First-principles data

tetragonal GaNaFr2Cl5F (space group I4mm) by PET-MAD-S 1.6 (machine-learned potential) -> volume 26.6 Å³ per atom
cubic PdRhAs (space group F-43m) by vdW-DF3-opt1 -> volume 16.1 Å³ per atom
tetragonal GaZn2AgSe4 (space group I-42m), +2.4% [110] uniaxial strain by r²SCAN+D4 -> volume 23.6 Å³ per atom
NaFeO3 (space group R-3) by HSE06 -> volume 11.0 Å³ per atom
orthorhombic AlRu (space group Cmme) by BEEF-vdW -> volume 14.1 Å³ per atom [observed: AlRu (Pm-3m): volume 13.39 Å³/atom (diffraction)]
tetragonal Ga2SiSe (space group I-42d) by TM (remark: doubtful: the cell isn't fully relaxed) -> volume 22.9 Å³ per atom
rhombohedral NiIr (space group R-3m) by MACE-MPA-0 (machine-learned potential) -> volume 12.9 Å³ per atom
trigonal In2H2IBr3 (space group P3m1) by rVV10 -> volume 23.0 Å³ per atom
orthorhombic Tl4O4ClFI2 (space group Fmm2) by rVV10 -> volume 23.3 Å³ per atom
L12 Rh3V, -1.2% [001] uniaxial strain by r²SCAN -> volume 13.4 Å³ per atom [observed: unstrained Rh3V (Pm-3m): volume 13.55 Å³/atom (diffraction)]
orthorhombic AlAuLiCa (space group Cmc2_1) by PET-OMat-S (machine-learned potential) -> volume 21.4 Å³ per atom
cubic Rh6Sm2BC (space group Fm-3m) by PBEsol -> volume 14.4 Å³ per atom
orthorhombic CrHf2N3 (space group Immm) by PBEsol -> volume 10.6 Å³ per atom
rhombohedral Nb3Ta4 (space group R-3m) by SCAN -> volume 17.7 Å³ per atom
In3P2As (space group P-3m1), -1% uniaxial strain along [0001] by r²SCAN -> volume 21.4 Å³ per atom
Ta2NbRe (space group Fm-3m) by r²SCAN -> volume 16.9 Å³ per atom
monoclinic PbSn2O6 (space group Cm) by WC -> volume 13.6 Å³ per atom
trigonal ZnBeSe2 (space group P3m1), -1.5% [0001] uniaxial strain by WC -> volume 19.5 Å³ per atom
rhombohedral HfMgSe3 (space group R-3) by MS-PBEl -> volume 24.2 Å³ per atom
Ru5Ge (space group P2/m) by PET-OMat-S (machine-learned potential) -> volume 14.1 Å³ per atom
TiTaMnRu (space group Cmm2) by SOGGA -> volume 14.0 Å³ per atom
orthorhombic TiZrSi (space group Ima2) by PBEsol -> volume 17.1 Å³ per atom
trigonal Al3Ga2InN6 (space group P3m1) by optB88-vdW -> volume 11.9 Å³ per atom
rhombohedral Cu2PdLa (space group R3m) by r²SCAN -> volume 19.3 Å³ per atom
orthorhombic Pb3Fe3Ru3TiHf2 (space group Imm2) by SevenNet-0 (machine-learned potential) -> volume 16.4 Å³ per atom
NiAs-type MgTe, (0001) plane strained biaxially by +1.5% by AM05 -> volume 26.5 Å³ per atom [observed: unstrained MgTe (P63mc): volume 33.00 Å³/atom (diffraction)]
rhombohedral Ge3Si (space group R3m), (0001) plane strained biaxially by -1% by GFN1-xTB (tight binding) -> volume 23.4 Å³ per atom
hexagonal BaO (space group P6_3mc) by r²SCAN+D3(BJ)-ATM -> volume 24.1 Å³ per atom
orthorhombic MoTa5N6 (space group Imm2) by r²SCAN -> volume 11.3 Å³ per atom
HgTe (space group F-43m), at 4 GPa by PBEsol -> volume 31.9 Å³ per atom [observed: HgTe (F-43m) at ambient pressure: volume 33.70 Å³/atom (diffraction)]
cubic In2Ni (space group Fm-3m) by r²SCAN-L -> volume 19.9 Å³ per atom
rhombohedral Zn5Ni (space group R32) by N12 -> volume 13.2 Å³ per atom